r²SCAN predicts that P1 Rh1 Sb1 [No. 14] has a volume of 18.5 Å³ per atom.

r²SCAN predicts that F2 O1 Pb2 [No. 137] has a volume of 19.2 Å³ per atom. Experiment gives it a volume of 19.02 Å³/atom (diffraction).

r²SCAN gives As2 Cu4 Sr1 [No. 166] a volume of 16.8 Å³ per atom. Measurements on it find a volume of 17.08 Å³/atom (diffraction).

r2SCAN+rVV10 gives ordered LuOI0.5Cl0.5 [No. 99] a volume of 19.8 Å³ per atom.

r²SCAN predicts that B1 C1 Ni1 Sm1 [No. 129] has a volume of 12.7 Å³ per atom.

r2SCAN+rVV10 gives AuSb2Te4 [R3m] a volume of 29.8 Å³ per atom.

r2SCAN+rVV10 gives Ac3 C7 Th6 [No. 164] a volume of 22.9 Å³ per atom.

r²SCAN gives Ni1 Pt5 Ti2 [No. 25] a volume of 14.6 Å³ per atom.